DFT results

Within HSE06, ScAl4AgSe8 [R3m] is found to have a mean atomic volume of 22.6 Å3/atom. tetragonal AlGa2AsSb2 [I-4m2, tetragonal] was studied in PET-OMat-S (machine-learned potential), where its modulus of rigidity (Hill average) equals 14.94 GPa, its Young's modulus (Voigt–Reuss–Hill average) equals 41.18 GPa, its elastic stiffness constant C11 equals 68.18 GPa, its elastic stiffness constant C12 equals 52.16 GPa, its elastic stiffness constant C13 equals 43.49 GPa and its elastic stiffness constant C33 equals 95.83 GPa. Within HSE06, Ba2Zn3 [R-3m] (on the lattice of Ba2Au3) is found to have a calculated band gap of 0.00 eV. Within HSE06, IrIn2 [C2/m] (+1.5% biaxial strain in the (001) plane) is found to have a calculated band gap of 0.00 eV. orthorhombic Pb4SrS5 [Immm, orthorhombic] was studied in MACE-MPA-0 (machine-learned potential), where its mean atomic volume equals 27.4 Å3/atom. Cu2ZnSnS4 [I-42m] (+1.5% uniaxial strain along [100]) was studied in PBEsol, where its mean atomic volume equals 19.5 Å3/atom. In the lab, unstrained Cu2ZnSnS4 (I-4) shows a volume of 20.02 Å³/atom (293 K, diffraction). triclinic FeC2N2S2 [P-1, triclinic] was studied in rVV10, where its lattice constant a equals 5.588 Å, its ρ equals 2.611 g/cm3 and its mean NN distance equals 1.417 Å. tetragonal ZnCa2SrBa [P4/mmm, tetragonal] was studied in HSE06, where its DOS near EF (about ±0.2 eV) equals 1.110 states/eV per atom.